UTi3Tc4 (Pmmm, No. 47), (110) surface plane by r2SCAN -> surface energy 2.37 J/m²
Ni7B3 (P6_3mc, No. 186), (30-31) surface plane, no spin by r2SCAN -> surface energy 2.58 J/m²
Ti6Co5 (Cmmm) by r2SCAN -> calculated band gap 0.00 eV
ErCoGa (Pnma) by r2SCAN -> volume 17.5 Å³ per atom [observed: volume 17.64 Å³/atom (diffraction)]
Mg8V5O16 (C2/m, No. 12) by r2SCAN+U -> shear modulus 108 GPa, Young's modulus 263 GPa
HfVB4 (P6/mmm, No. 191) by phonons alone in r2SCAN, at 300 K -> mean free path of electrons at 300 K in r2SCAN 11.5 nm
CdGaSbS (Pca21) by r2SCAN+rVV10 -> bulk modulus 56 GPa
FePt2 (I4_1/amd, No. 141) by r2SCAN -> calculated band gap 0.00 eV
Al32Ge15CS16 (P-4, No. 81) by r2SCANh -> calculated band gap 1.82 eV
alpha-NaAlO2 (R-3m, No. 166), no spin by r2SCAN+rVV10 -> volume 9.3 Å³ per atom
AgZnInSe3 (I-42d, No. 122) by r2SCAN+rVV10 -> mean surface energy of the equilibrium shape 0.49 J/m², share of the equilibrium shape on its main form of face 52 %, flatness of the equilibrium shape 1, elongation of the equilibrium shape 1.09, sphericity of the equilibrium shape 0.918, formation energy of a 5 nm particle -0.490 eV per atom
Ag24FeP23S24 (Cm) by r2SCAN -> shear modulus 17 GPa, Young's modulus 47 GPa